Calculations on Li2BeO2 in Ibam with DFT-HSE06 yield a calculated energy gap of 8.15 eV.
Calculations on LuCsO2 in R-3m with DFT-HSE06 yield a cell volume per atom of 17.7 Å3/atom.
Calculations on Na2RbBO3 in Pmmn (gap: G0W0, wavelength: 589, thickness: 500) with r2SCAN with independent particles and G0W0's gap, where absorption reaches 1 per μm (remark: by direct transitions alone, 0.99 eV above the indirect gap) yield a threshold energy hν for an absorption coefficient of 1 per micron of 7.46 eV.
With DFT-r2SCAN, we obtain for TlSbF6 in Fm-3m an E_f of -2.44 eV/atom.
With r2SCAN+rVV10, we obtain for In2ZnLi2S5 in P-1 a ρ_calc of 4.35 g/cc, an energy relative to competing phases of 81 meV atom⁻¹ and a cohesive energy of 3.57 eV/atom.
With PBEsol+DMFT at 600 K with a fixed double counting, paramagnetic, we obtain for PbTi3H3 in Pm-3n a DMFT spectral gap in the paramagnetic state of 0.0 eV, a mass enhancement m*/m from DFT+DMFT of 1.3, a DMFT Sommerfeld coefficient C_el/T per formula unit of 14.2 mJ/(mol K²), a max. local √⟨m_z²⟩ (DMFT) of 1.64 μB and a maximum persistent local moment μ_loc (one Cartesian component, paramagnetic DMFT) of 0.2 μB.
With r2SCAN+rVV10, we obtain for IrSb2 in P21/c an E_f of -0.43 eV/atom.
With r2SCAN+U, we obtain for Mn3Fe3W2O12 in P1 a total magnetic moment per atom of 0.55 Bohr magnetons per atom.
Calculations on AlMnTh in P4/nmm with DFT-r2SCAN yield a highest magnetic moment on any atom of 3.69 μB, a saturation magnetic polarisation J_s of 0.00 T, a magnitude of the spin polarization at the Fermi level of 0.0 % and an energy gain of the FM state over the most stable alternative spin configuration of -90 meV per magnetic atom.
Calculations on cobaltous chromate (CoCrO4) in Cmcm with r2SCAN+U yield a cell volume per atom of 11.9 Å3/atom. Measurements on it find a volume of 11.92 Å³/atom (diffraction).
With r2SCAN+U, we obtain for CrRb2F4 in P4/mmm a highest magnetic moment on any atom of 2.88 μB, a saturation magnetic polarisation J_s of 0.00 T and an energy gain of the FM state over the most stable alternative spin configuration of -90 meV per magnetic atom.
Calculations on Ir3LaGe2 in P6/mmm with DFT-r2SCAN yield a total magnetic moment per atom of 0.00 Bohr magnetons per atom.